## rock-salt LaSe in Fm-3m, neutral La vacancy
DFT-r2SCAN results
change in net spin moment caused by a single vacancy: 0.00 μB

## θ-CuGa$_2$
DFT-r2SCAN results
bulk modulus B: 96 GPa

## LaMo$_6$Se$_4$S$_4$ in P1
r²SCAN+rVV10 results
crystal density: 6.49 g/cc
ΔE vs. competing phases: 6 meV per atom
cohesive energy (E$_{coh}$): 5.24 eV/atom
density of states at the Fermi level: 0.49 per eV per atom

## forsterite (Mg2SiO4) in Pnma, (010) surface
DFT-r2SCAN results
γ$_{surf}$: 1.20 J/m^2

## Zn$_3$In$_2$S$_6$ in P3m1
an optimally tuned hybrid with spin-orbit coupling results
calculated E$_{gap}$: 1.08 eV
experiment: optical gap = 2.74 eV (extrapolated as for an indirect gap, at room temperature, by diffuse reflectance, on a powder)

## arsenopyrite-type IrN$_2$, Si interstitial defect ($\mathrm{Si_{i}}$)
the study of a defect (r²SCAN, against HSE06's band edges) results
mid-gap defect formation energy in the most favourable chemical-potential limit: 8.97 eV
interstitial formation energy at mid-gap (elemental reference): 5.97 eV

## Zr4O5N2 in I4cm
DFT-r2SCAN results
crystal density: 5.97 g/cc
ΔE vs. competing phases: 1 meV per atom
cohesive energy (E$_{coh}$): 7.36 eV/atom

## sulvanite-type Cu$_3$NbS$_4$
HSE06+D3 results
net spin moment: 0.00 μB per atom